* cubic GeSe2 (Pa-3, #205), lattice parameters set to PbSe2 values: HSE (remark: without LO-TO splitting) highest phonon wavenumber at q = 0 (without LO–TO splitting) 261 cm-1
* KNa2As (Fm-3m): DFT-LDA (remark: without LO-TO splitting) highest phonon wavenumber at q = 0 (without LO–TO splitting) 167 cm-1
* B-type Sc2O3 (C2/m, #12), uniaxially strained by +1.5% along [001], zero transverse strain: r²SCAN (remark: without LO-TO splitting) highest phonon wavenumber at q = 0 (without LO–TO splitting) 670 cm-1 [experiment: unstrained Sc2O3 (Ia-3): highest zone-centre phonon = 669 cm⁻¹ (powder, Raman)]
* cubic InHgCl (F-43m, #216): SevenNet-l3i5 (machine-learned potential) (remark: without LO-TO splitting) highest phonon wavenumber at q = 0 (without LO–TO splitting) 42 cm-1